First-principles data

With r2SCAN, we obtain for In substituting for Zn in MgHg2ZnS4 in R3m (1 in 4) a lattice constant a of 4.091 Å, a lattice constant c of 39.92 Å, a mean distance from the doped site to its 4 nearest neighbours of 2.559 Å and a change in volume per atom of 2.781 %.

With r2SCAN, we obtain for In2Ga2P3As in Cm a calculated widest gap near the Fermi level of 0.875 eV and a calculated gap between filled and empty levels of 0.875 eV.

With LDA, we obtain for a Mg-on-In substitution (Mg_In) (2-fold site) in In2SnBi2 in C2/m (substituted fraction x = 1/12) (remark: doubtful) a density of states within about 0.4 eV of the Fermi level of 0.448 states/eV per atom.

Calculations on BaCuGe3 (100) in I4mm (d_slab = 4.5 Å) with r2SCAN yield a surface energy of 0.66 J/m2.

Calculations on Nb3CoSb in P21/m with PBEsol yield a density of states within about 0.4 eV of the Fermi level of 0.825 states/eV per atom, a shear modulus (Hill average) of 62.53 GPa, a Young's modulus (Hill average) of 166.4 GPa, a highest zone-centre vibration of the computed cell of 335.2 cm⁻¹, a Poisson's ratio (Hill average) of 0.331 and a longitudinal speed of sound in a polycrystal of 5.304 km/s.

With PBEsol, we obtain for a Mn-on-Co substitution (Mn_Co) (site 1 of 3) in FeCo3B4 in Pm (substituted fraction x = 1/12) a density of states within about 0.4 eV of the Fermi level of 0.638 states/eV per atom, a spin polarisation near the Fermi level of -32.81 %, a net spin moment of the cell of 5.759 μB and a largest spin moment on one atom of 1.519 μB.

With HSE06, we obtain for the (100) surface of Sn5Se5S in C2/m (12.2 Å film) a work function of 5.30 eV.

With vdW-DF-C09, we obtain for YCu3Ga2 in Cmmm a density of states within about 0.4 eV of the Fermi level of 0.371 states/eV per atom.

Calculations on the (101) surface of Zn2GeTe4 in I-42m (5.3 Å film) with r2SCAN yield an electron affinity of 3.93 eV.

With r2SCAN, we obtain for the (101) surface of Fe5Co3Pd2 in P4/mmm (5.4 Å film) (remark: doubtful: the result may have an error that comes from the set-up or the analysis) a largest spin moment on one atom of 3.329 μB.

Calculations on a neutral W-on-Ti antisite defect (W_Ti) (next to 8 Ti and 6 W) in Ti3W5 in C2/m (24-atom supercell) with HSE06 yield a density of states within about 0.4 eV of the Fermi level of 0.686 states/eV per atom.

Calculations on Zr2Cu2Si2AsP in P4mm with HSE06 yield a density of states within about 0.4 eV of the Fermi level of 0.145 states/eV per atom.

Calculations on a neutral Hf-on-Mo antisite defect (Hf_Mo) in HfMoSb in I4/mmm (30-atom supercell) with r2SCAN-L yield a density of states within about 0.4 eV of the Fermi level of 0.375 states/eV per atom.

With r2SCAN, we obtain for La8SiSb5 in I-4 a lattice constant a of 9.637 Å and a lattice constant c of 9.711 Å.

With HSE06, we obtain for BaCaAsF (100) in P4/nmm (d_slab = 9.4 Å) a calculated band gap of 1.49 eV.

Calculations on ordered Sn2.5Si0.5N4 in R-3m with DD-RSH-CAM yield a calculated band gap of 1.89 eV.

Calculations on TiSi2C3 in Imm2 with PBEsol yield a lowest optical phonon at the zone centre (negative if imaginary) of 210.7 cm⁻¹.

Calculations on Y2Pd5PtSi in Cm with AM05 (remark: doubtful: it includes the strain energy of another functional's geometry) yield an energy of mixing from Y2Pt6Si and Y2Pd6Si in the R-3m structure of -8.504 meV/atom.

Calculations on fluorite PaO2 (311) (d_slab = 8.1 Å) with r2SCAN yield a mean distance to the nearest neighbour of 2.213 Å, a distance between the film's outermost nuclei of 6.961 Å and a shortest distance between two atoms of 2.065 Å.

Calculations on the (100) surface of RbMoPO5Cl in P4/nmm (6.5 Å film) with HSE06 yield an electron affinity of 3.02 eV.

With r2SCAN, we obtain for a neutral Zn-site vacancy (V_Zn) (next to 4 Al, 4 Ta and 4 Zn) in Ta2Zn3Al3 in Pmmm (32-atom supercell) a density of states within about 0.4 eV of the Fermi level of 0.276 states/eV per atom.

With r2SCAN+D3(BJ)-ATM+SOC, we obtain for a neutral P-site vacancy (V_P) (site 1 of 2) in In2NP in P3m1 (32-atom host supercell, chemical potentials taken from the elemental phases) (remark: doubtful: it includes the strain energy of another functional's geometry) a formation energy of 1.38 eV.

Calculations on VMoTaO6 in P-421m with r2SCAN yield a density of states within about 0.4 eV of the Fermi level of 0.310 states/eV per atom.

With PBEsol, we obtain for Cs3VO2S2 in Imm2 a lattice constant a of 6.520 Å, a lattice constant b of 10.49 Å, a lattice constant c of 7.454 Å, a density of 3.557 g/cm³, a mean distance to the nearest neighbour of 2.334 Å and a shortest distance between two atoms of 1.672 Å.

With r2SCAN+rVV10, we obtain for Ba2ScO4 in I4/mmm a volume of 16.3 Å³/atom.

With r2SCAN, we obtain for ordered Cd0.25Hg0.75S in P-43m a volume of 26.0 Å³/atom.

With PBEsol, we obtain for GaAl2As3 (100) in Pmn21 (d_slab = 12.1 Å) a surface energy of 0.77 J/m2.

Calculations on a neutral Si-site vacancy (V_Si) (12-fold site) in TiCo6Si5 in P2/m (48-atom host supercell, chemical potentials taken from the elemental phases) with r2SCAN (remark: doubtful: it relaxed to a cell whose proportions differ from the given one's by over 8%) yield a formation energy of 1.19 eV.

Calculations on La2Pd2Au3 (001) in C2/m (d_slab = 6.7 Å) with HSEsol yield a work function of 4.61 eV.

Calculations on NbW4S8Se2 in Cm with r2SCAN yield a density of states within about 0.4 eV of the Fermi level of 0.241 states/eV per atom.

With r2SCAN+SOC, we obtain for ordered In0.2Al0.8N in I-4 a calculated smallest direct gap of 3.359 eV. In experiments on In0.2Al0.8N (alloy, P63mc), the band gap is 4.24 eV (film, along c, 300 K, spectroscopic ellipsometry).

With r2SCAN+SOC, we obtain for the (0001) surface of Sr2PtIn6 in P-3m1 (12.6 Å film) (remark: doubtful) a density of states within about 0.2 eV of the Fermi level of 0.667 states/eV per atom.